Simulation summary

According to r2SCAN+U, FeSc3O6 (space group Ia-3) has a mean atomic volume of 11.6 A^3/atom.

At the DFT-r2SCAN level, YMg3Rh (space group P21/m) shows a product λ⟨ω²⟩ of EPC constant and mean square phonon frequency in r2SCAN, with any SOC correction of 91 meV² and an α²F-weighted log-average phonon energy from r2SCAN, including any correction for SOC of 14.4 meV.

According to DFT-HSE06, CuBeO2 (space group P42/mmc) (temperature: 300) has a four-phonon scattering fraction for heat-carrying phonons at 300 K (BTE, HSE06) of 3.5 % and a mean free path above which phonons carry half of the heat at 300 K (Boltzmann transport, HSE06) of 67.5 nm.

According to Boltzmann equation in PET-MAD, on a structure that the potential relaxed and DFT didn't, K3Na2CuP18 (space group P1) (temperature: 300) has a fractional contribution of the wave-like channel to κph at T = 300 K from the BTE using a machine-learning potential (MLP) of 56.89 %, a 4ph share of the total scattering rate of heat-carrying phonons at 300 K (phonon BTE with an ML potential) of 14.5 %, a Λ at κ_cum/κL = 0.5 (MLP-based phonon BTE, 300 K) of 3.5 nm, an a-axis lattice thermal conductivity at 300 K (BTE, machine-learned potential) of 0.36 W/m-K, a MLIP-based phonon thermal conductivity in the b direction at 300 K from Boltzmann transport theory of 0.27 W/m-K and a MLIP-based BTE lattice thermal conductivity along c at 300 K of 0.25 W/m-K.

According to r2SCAN+U, PbVO3 (space group Pnma) has a shear elastic modulus of 22 GPa and a Young's modulus of elasticity of 54 GPa.

At the DFT-r2SCAN level, Li2Ni19Si6O32 (space group C2/m) shows a magnetization of 0.04 T.

According to DFT-r2SCAN, scandium aluminate (ScAlO3) (space group P21/c) has a mean atomic volume of 11.6 A^3/atom. In experiments on ScAlO3 (Pnma), the volume is 9.30 Å³/atom (diffraction).

At the DFT-r2SCAN level, the (103) surface of Mo2B (space group I4/m) shows a surface formation energy of 3.25 J/m².